Calculated properties

DFT-LDA run on YScSe2 [P-3m1], (10-10) surface, 9.9 Å film (remark: doubtful: it includes the strain energy of another functional's geometry) finished: surface energy = 0.95 J/m2
r2SCAN meta-GGA run on ordered PbSe0.5Te0.5(11-20) surface [#160], d_slab = 8.7 Å finished: calculated band gap = 1.56 eV; vs lab value: bulk PbSe0.5Te0.5 (alloy, Fm-3m): band gap = 0.3 eV (300 K, optical gap)
r2SCAN meta-GGA run on Ca2IrPd3Ga4 [#115], neutral iridium self-interstitial (Ir_i), 30-atom simulation cell finished: density of states within about 0.4 eV of the Fermi level = 0.381 states/eV per atom
DFT (PBEsol) run on Au3Ag2BiIn2 [#69] finished: density = 13.04 g/cm³, mean distance to the nearest neighbour = 2.871 Å, lattice constant a = 9.621 Å, lattice constant b = 9.788 Å, lattice constant c = 13.47 Å, mean distance from Ag to its 12 nearest neighbours = 3.053 Å
r²SCAN+D3(BJ) run on vanadium diselenide (VSe2) [#160], sheet, 1L finished: electron affinity = 5.24 eV
HSE06 hybrid DFT run on CoSeBr [#12], sheet, 1L finished: ionization energy = 6.54 eV
PET-MAD-S 1.6 (machine-learned potential) run on CaAuSb [#186] finished: shear modulus (Hill average) = 27.67 GPa, Young's modulus (Hill average) = 69.75 GPa, elastic constant C11 = 124.9 GPa, elastic constant C12 = 66.69 GPa, elastic constant C13 = 24.23 GPa, elastic constant C33 = 42.81 GPa
DFT (PBEsol) run on Mg4YCu2(10-11) surface [#166], d_slab = 8.1 Å finished: work function = 3.63 eV
MACE-MPA-0 (machine-learned potential) run on Sc5C [#166] finished: elastic constant C44 = 26.26 GPa, Poisson's ratio (Hill average) = 0.252, longitudinal speed of sound in a polycrystal = 5.787 km/s, transverse speed of sound in a polycrystal = 3.334 km/s, elastic Debye temperature = 398.1 K
PBEsol+SOC run on NiCu3Al2 [#156] (remark: doubtful: a missing or small moment may come from starting with too little spin, or none) finished: density of states within about 0.4 eV of the Fermi level = 0.526 states/eV per atom
HSEsol+SOC run on ScBi3S6(001) surface [#11], d_slab = 11.0 Å finished: electron affinity = 3.79 eV
CHGNet 0.3.0+D3(BJ) (machine-learned potential) run on LaNiO6I [#149] finished: elastic constant C44 = 45.77 GPa, Poisson's ratio (Hill average) = 0.378, longitudinal speed of sound in a polycrystal = 5.495 km/s, transverse speed of sound in a polycrystal = 2.434 km/s, elastic Debye temperature = 343.1 K
r2SCAN meta-GGA run on AuCuSn2 [P1], Ge substituting for Sn (site 3 of 6), 1 in 12 finished: density of states within about 0.4 eV of the Fermi level = 0.354 states/eV per atom
HSE06 hybrid DFT run on Ti5CrN6 [C2/m], (010) surface, 8.9 Å film (remark: not the ground state) finished: work function = 3.09 eV
DFT-LDA run on In3Ga5P5As3 [#25] finished: calculated widest gap near the Fermi level = 0.300 eV, calculated gap between filled and empty levels = 0.300 eV
r²SCAN+rVV10+SOC run on Ti3Mn8Ga [#156], hafnium on the titanium site (Hf_Ti) (next to 12 Mn and 4 Ti), 1 out of 9 finished: density of states within about 0.4 eV of the Fermi level = 1.036 states/eV per atom